According to GGA-PBEsol, BeZn3STe3 (R3m) (remark: without LO-TO splitting) has a highest optical phonon frequency at Γ of 443 1/cm. According to r²SCAN, Li3Cl2At (Imm2) (+2.4% biaxial strain in the (001) plane, other dimensions held) (remark: without LO-TO splitting) has a highest optical phonon frequency at Γ of 352 1/cm. According to r²SCAN, Fr2CuAgTiSe4 (C222) (remark: without LO-TO splitting) has a highest optical phonon frequency at Γ of 333 1/cm. According to GGA-PBEsol, BeCdSn2Bi4 (I-4) (remark: without LO-TO splitting) has a highest optical phonon frequency at Γ of 421 1/cm. At the PET-OMat-S (machine-learned potential) level, La2AuCuGe2 (P-6m2) (remark: without LO-TO splitting) shows a highest optical phonon frequency at Γ of 201 1/cm. At the PET-MAD-S 1.6 (machine-learned potential) level, zinc-blende ZnS (F-43m) (remark: without LO-TO splitting) shows a highest optical phonon frequency at Γ of 277 1/cm. As measured, ZnS (F-43m) has a highest zone-centre phonon of 276.9 cm⁻¹ (inelastic neutron scattering at room temperature). At the r²SCAN level, AlGaP2O8 (Cm) (on the lattice of AlGaV2O8) (remark: without LO-TO splitting) shows a highest optical phonon frequency at Γ of 1173 1/cm. At the r²SCAN level, TaW2N3 (P4/mmm) (remark: without LO-TO splitting) shows a highest optical phonon frequency at Γ of 642 1/cm. At the optB88-vdW level, ordered Hg0.75Cd0.25Se0.25Te0.75 (Pmm2) (remark: without LO-TO splitting) shows a highest optical phonon frequency at Γ of 163 1/cm. At the LDA level, NaCdP (P-6m2) (remark: without LO-TO splitting) shows a highest optical phonon frequency at Γ of 319 1/cm. At the rVV10 level, MgBi2Te4 (R-3m) (remark: without LO-TO splitting) shows a highest optical phonon frequency at Γ of 190 1/cm. At the GGA-PBEsol level, ordered Ba0.8Ca0.2Te (I4/mmm) (+0.8% isotropic strain within the (110) plane) (remark: without LO-TO splitting) shows a highest optical phonon frequency at Γ of 160 1/cm.